ZnTiSc2N (space group P4/mmm, No. 123); GGA-PBEsol; bulk modulus: 131 GPa
Ni3Ta (space group P63/mmc, No. 194); r²SCAN+rVV10; volume: 11.9 Å³ per atom [measured: Ni3Ta (Pmmn): volume = 12.34 Å³/atom (diffraction)]
ordered Zn0.25Hg0.75Te (space group R3m, No. 160); GGA-PBEsol; lowest optical phonon at the zone centre (negative if imaginary): 19.14 cm⁻¹; lattice thermal conductivity across the c axis at 300 K: 1.643 W/(m K)
RbCsMgCl4 (space group I4mm); PET-OMat-S (machine-learned potential) (remark: without LO-TO splitting); highest zone-center phonon frequency: 254 cm⁻¹
SnPdLa (space group P-62m, No. 189); r²SCAN (remark: without LO-TO splitting); highest zone-center phonon frequency: 167 cm⁻¹
AgYO2 (space group P2/m, No. 10); HSE (remark: doubtful: it includes the strain energy of another functional's geometry); formation energy: -2.32 eV per atom
In4PAsSb2 (space group R3m), at 1 GPa; MACE-MPA-0+D3(BJ) (machine-learned potential); volume: 30.2 Å³ per atom
Au2HfSc (space group Fm-3m, No. 225); HISS+SOC; density of states within about 0.2 eV of the Fermi level: 0.522 states/eV per atom; mean Fermi velocity: 5.657 10⁵ m/s
GaAsS3Se (space group P1, No. 1); DD-RSH-CAM; calculated smallest direct gap: 3.259 eV
Sr4Zn2SbAsBi2 (space group Cm, No. 8); GGA-PBEsol; volume: 31.2 Å³ per atom
ZnCuY2As2O2 (space group P-4m2, No. 115); LDA; formation energy: -1.97 eV per atom
TiAl (space group Fd-3m); r²SCAN; lowest optical phonon at the zone centre (negative if imaginary): 199.7 cm⁻¹
Zn4MgSSe4 (space group R3m, No. 160); r²SCAN (remark: without LO-TO splitting); highest zone-center phonon frequency: 340 cm⁻¹
α-Ti (space group P63/mmc), +1% biaxial strain in the (10-10) plane; optB86b-vdW; density of states within about 0.2 eV of the Fermi level: 1.173 states/eV per atom; mean Fermi velocity: 2.641 10⁵ m/s; Drude plasma energy (mean over directions): 3.840 eV; resistivity times mean free path, ρλ (mean over directions): 11.50 10⁻¹⁶ Ω m²; energy relative to the unstrained cell: 1.908 meV/atom; mean in-plane stress, positive in tension: 1.799 GPa [measured: unstrained Ti (P63/mmc): plasma energy = 2.52 eV (Drude fit by eye to infrared optical constants)]
Al4NiPtRh2 (space group R-3m, No. 166), +4.5% shear deformation between [1-100] and [0001]; PBEsol+DMFT; calculated band gap: 0.00 eV
CoSi2 (space group I4/mcm, No. 140); SCAN+rVV10; volume: 11.6 Å³ per atom [measured: CoSi2 (Fm-3m): volume = 12.87 Å³/atom (diffraction)]
Rh2BaGeAs (space group I4mm, No. 107), -1.5% (001) biaxial strain; r²SCAN; volume: 21.3 Å³ per atom
GaAuCaSr (space group R3m, No. 160); r²SCAN; resistivity from phonons at 300 K (in the basal plane): 27.14 μΩ cm; resistivity from phonons at 300 K (along c): 42.25 μΩ cm; electron-phonon coupling constant λ: 0.389; electrons' mean free path at 300 K: 6.710 nm
Rh2PtCu3 (space group Amm2), +6.75% shear strain between [100] and [010]; GGA-PBEsol; lowest optical phonon at the zone centre (negative if imaginary): 116.4 cm⁻¹
NiWO4 (space group P2/c), +2% biaxial strain in the (001) plane, other dimensions held; HSE (remark: not the ground state); net magnetic moment: 0.33 μB per atom
Co2NbTaSi2 (space group P-4m2, No. 115), +1.5% (001) biaxial strain; HSE (remark: doubtful: the step to a band edge, which was taken from another method's bands, may not hold here); calculated band gap: 1.61 eV
C2HgN2 (space group I-42d, No. 122), pressurized to 2 GPa; r²SCAN+D3(BJ); lattice constant a: 9.256 Å; lattice constant c: 8.301 Å; density: 4.719 g/cm³; mean distance to the nearest neighbour: 1.328 Å; shortest distance from Hg to its first shell of neighbours: 2.024 Å; longest distance from Hg to its first shell of neighbours: 2.024 Å [measured: C2HgN2 (I-42d) at ambient pressure: a = 9.693, c = 8.896 Å (single crystal), density = 3.996 g/cm³]
In4Ba3O9 (space group R3, No. 146); MACE-MPA-0+D3(BJ) (machine-learned potential); shear modulus (Hill average): 45.94 GPa; Young's modulus (Hill average): 120.7 GPa; elastic constant C11: 191.1 GPa; elastic constant C12: 85.73 GPa; elastic constant C13: 53.06 GPa; elastic constant C33: 208.1 GPa
Bi2Sb4O8Te (space group P-1, No. 2); MACE-MPA-0 (machine-learned potential); bulk modulus: 11 GPa